Simulation summary

tetragonal AlGaP2 (P-4m2), -1% biaxial strain in the (001) plane; PET-OMat-S (machine-learned potential); energy difference ΔE with respect to the unstrained lattice: 1.724 meV/atom; mean in-plane stress (negative in compression): -1.334 GPa
tetragonal Zn2STe (P-4m2), -1% biaxial strain in the (001) plane; PBE; lowest optical-branch frequency at the BZ center (negative for an imaginary mode): 68.36 cm^-1
orthorhombic Sr4Co2In2O9 (Fmmm); PBE+U; magnetization M: 0.00 μ_B/atom
orthorhombic HfZrN (Cmmm); SevenNet-l3i5 (machine-learned potential); bulk modulus B: 172 GPa
W4Mo3 (Fmmm), +1% biaxial strain in the (001) plane, other dimensions held; vdW-DF-cx; electronic density of states near the Fermi level (within about 0.2 eV): 0.539 states/eV per atom
hexagonal antiperovskite NaBa3N, -2% biaxial strain in the (10-10) plane; LDA; electronic density of states near the Fermi level (within about 0.2 eV): 0.639 states/eV per atom; energy difference ΔE with respect to the unstrained lattice: 2.682 meV/atom; mean in-plane stress (negative in compression): -0.643 GPa
BaMn2Bi2 (I4/mmm); PBEsol; magnetization M: 0.00 μ_B/atom
orthorhombic Ga3P2As (Imm2), on the lattice of In3P2As; PBEsol; bulk modulus B: 21 GPa
monoclinic TaSbV2O10 (Pm); PBE (remark: doubtful); hole effective mass (harmonic mean over directions): 2.655 m₀
high quartz (SiO2), +1% uniaxial strain along [0001]; PET-OMAD-S (machine-learned potential); energy difference ΔE with respect to the unstrained lattice: 0.435 meV/atom; stress along the uniaxial loading direction (positive for tension): 0.996 GPa
hexagonal HfNi6Ge3Si3 (P-6m2), -2.25% biaxial strain in the (0001) plane; PBE; calculated electronic band gap: 0.00 eV
tetragonal LuRbTe2 (I4/mcm); PBEsol; calculated lowest direct band-gap energy E_dir: 1.643 eV
SnSSe, sheet, on the lattice of PtSSe; PET-OMAD-S (machine-learned potential) (remark: without LO-TO splitting); highest Γ-point phonon frequency: 341 cm^-1
C15 Au2Pb, +3.6% biaxial strain in the (110) plane, other dimensions held; SCAN; energy difference ΔE with respect to the unstrained lattice: 32.00 meV/atom; mean in-plane stress (negative in compression): 6.131 GPa
trigonal Pb3HfZrTiO9 (P3m1), +2% biaxial strain in the (0001) plane, other dimensions held; revPBE; average electron effective mass: 0.54 m₀
trigonal WTiCN (P-3m1), -1.5% biaxial strain in the (0001) plane; SevenNet-l3i5 (machine-learned potential); mean atomic volume: 10.0 Å³ per atom
Ag4CuInSn2 (Pm), -1% biaxial strain in the (010) plane; r2SCAN; lattice constant a: 5.772 Å; cell parameter along the b axis: 4.602 Å; cell parameter along the c axis: 5.819 Å; calculated density: 9.103 g/cm^3; nearest-neighbor distance averaged over all atoms: 2.777 Å; shortest Cu nearest-neighbour distance: 2.684 Å
ice VIII (H2O) (I41/amd), +1.8% shear strain between [110] and [001]; PBE+D3(BJ); hole effective mass (harmonic mean over directions): 3.528 m₀; energy difference ΔE with respect to the unstrained lattice: 0.095 meV/atom; shear stress σ_s: 0.257 GPa
tetragonal SrAgSeH (P4/nmm); PBE; c33: 49.15 GPa; c44: 28.57 GPa; Poisson's ratio (Hill): 0.269; polycrystalline longitudinal sound velocity: 3.668 km s⁻¹; polycrystalline transverse sound velocity: 2.062 km s⁻¹; θ_D^el: 250.7 K
tetragonal LaBiAl2O6 (I-42m); LDA (remark: doubtful: it includes the strain energy of another functional's geometry); E_f: -2.95 eV per atom
m-HfO2; PBEsol; mean atomic volume: 11.3 Å³ per atom; vs experiment: volume 11.53 Å³/atom (diffraction)
trigonal CrS2 (P-3m1); rev-vdW-DF2; mean atomic volume: 16.8 Å³ per atom
hexagonal TiMo3N4 (P-6m2), +1.5% biaxial strain in the (0001) plane, other dimensions held; PET-OMat-S (machine-learned potential); energy difference ΔE with respect to the unstrained lattice: 9.892 meV/atom; mean in-plane stress (negative in compression): 10.12 GPa
HfNbCN (R3m), -0.5% uniaxial strain along [0001]; PET-MAD-S 1.6 (machine-learned potential); mean atomic volume: 11.5 Å³ per atom
body-centered cubic Ag; r2SCAN; average Fermi velocity: 14.40 10⁵ m/s
hexagonal Al2SbBr (P-6m2), on the lattice of Ga2SbBr; LDA; electronic density of states near the Fermi level (within about 0.2 eV): 0.235 states/eV per atom
orthorhombic SrEu (Cmmm), +4.5% shear strain between [010] and [001]; PBEsol; electronic density of states near the Fermi level (within about 0.4 eV): 2.198 states/eV per atom; highest spin moment of any atom: 7.116 Bohr magnetons; energy difference ΔE with respect to the unstrained lattice: 0.547 meV/atom; shear stress σ_s: 0.094 GPa
trigonal SnSi4C5 (P3m1), -1.2% biaxial strain in the (0001) plane; GW (G₀W₀@PBE); calculated lowest direct band-gap energy E_dir: 2.992 eV
monoclinic Ge4Si (C2/m), -1.6% biaxial strain in the (100) plane; PBE; lattice constant a: 13.36 Å; cell parameter along the b axis: 3.972 Å; cell parameter along the c axis: 9.718 Å; calculated density: 4.678 g/cm^3; nearest-neighbor distance averaged over all atoms: 2.425 Å; shortest Si nearest-neighbour distance: 2.373 Å
tetragonal Na4AsBr (I4/mmm), -1% biaxial strain in the (001) plane; PBE (remark: doubtful); lowest optical-branch frequency at the BZ center (negative for an imaginary mode): -37.47 cm^-1
monoclinic Co4GeSi3 (Pm); PBE; average of the 10 shortest interatomic distances from the Co site: 2.529 Å
ZrVN2 (P-6m2); PBE; calculated density: 6.818 g/cm^3; nearest-neighbor distance averaged over all atoms: 2.152 Å; lattice constant a: 2.985 Å; cell parameter along the c axis: 5.373 Å; average of the 6 shortest interatomic distances from the V site: 2.117 Å